rock-salt hafnium mononitride (Fm3̄m) / DFT-r2SCAN / lattice constant a: 4.5253 Å [experimental value: a = 4.527 Å (powder X-ray diffraction)]
cyclo[CH(SiCl)CHCHCHCH] adsorbed on Mo/Si-terminated tetragonal MoSi2(110) / optB88-vdW//rev-vdW-DF2 (remark: the same calculation in rev-vdW-DF2 missed its lab check) / formation energy (against HCl(g), SiH4(g), CH4(g) and H2(g)): 3.13 eV
ilmenite polymorph of YAlO₃, R3̄ symmetry, under stress-free conditions / r2SCAN+rVV10 (remark: not checked against measurements; the ilmenite-type cell's phonons weren't tested) / mean bond length of Y: 2.247 Å / effective coordination number of Y: 5.5 / mean bond length of Al: 1.940 Å / effective coordination number of Al: 5.9
monoclinic HfO₂(1̄11) hydroxylated to 2.3 bridged and 2.3 terminal OH groups/nm², O atom (in H2HfO2; bonded to H and Hf) of the adsorbed product of the step O-H* + O-Hf(OH)3* → (O)2Hf(OH)2* + H2O (earlier: HfCl4 binds at O-H and loses Cl as HCl, then H2O replaces the grafted group's Cl with OH, releasing HCl (three times)), surface concentration Γ = 0.76 nm⁻² / PBEsol ΔSCF on r2SCAN+rVV10 geometries (remark: not checked against measurements; the product may have lower forms) / core-level O 1s binding-energy shift (relative to O bonded to 2 H in gaseous H2O): -2.77 eV